CsCl-type ScZn
functional: PBEsol
formation energy: -0.4 eV/atom
lab value: formation enthalpy = -83 kJ/mol (298 K, high-temperature direct synthesis calorimetry)

CaNiSi (P4/nmm)
functional: PET-OMat-S (machine-learned potential)
elastic stiffness constant C44: 36.31 GPa
Poisson's ratio (Hill): 0.265
longitudinal wave velocity of the polycrystalline aggregate: 5.205 km/s
S-wave velocity of the polycrystalline material: 2.944 km/s
Debye characteristic temperature from elastic data: 367.0 K

trigonal NbRuMo (P3m1)
functional: SevenNet-l3i5 (machine-learned potential)
lowest zone-center optical phonon frequency (negative if imaginary): 65.59 cm-1

tetragonal SiS2 (I-42d), +1.6% biaxial strain parallel to (110)
functional: PBEsol
remark: without LO-TO splitting
highest phonon wavenumber at q = 0 (without LO–TO splitting): 537 cm-1
lab value: unstrained SiS2 (bulk chain structure of edge-sharing tetrahedra, Ibam): highest zone-centre phonon = 630 cm⁻¹ (Raman)

monoclinic Ag2Al2SSe3 (C2)
functional: PBEsol
volume: 23 Å3/atom

tetragonal LiO (P4_2/mnm)
functional: PBEsol
volume: 10 Å3/atom
lab value: LiO (P63/mmc): volume = 8.37 Å³/atom (diffraction)

hexagonal NaAcSbH (P-6m2)
functional: rVV10
volume: 24 Å3/atom

tetragonal SrRuCoAs2 (I-4m2)
functional: PBEsol
bulk resistivity at room temperature: 41 μΩ cm

monoclinic InAl2P2Sb (Cm), uniaxial [100] strain of +2.4%, laterally clamped
functional: HSE06
theoretical lowest direct band-gap energy E_dir: 1.685 eV

tetragonal MgZnPb2As4 (I-4)
functional: vdW-DF2
volume: 32 Å3/atom

tetragonal Ga2SSe2 (I4_1md)
functional: r²SCAN+rVV10
volume: 27 Å3/atom

rhombohedral Ba2Pt (R-3m)
functional: PBEsol
lowest zone-center optical phonon frequency (negative if imaginary): 66.95 cm-1
basal-plane resistivity due to electron-phonon scattering at 300 K: 21.51 μΩ cm
c-axis ρe-ph at 300 K: 26.40 μΩ cm
electron-phonon mass enhancement parameter λ: 0.137
electron mean free path (EMFP) at 300 K: 16.90 nm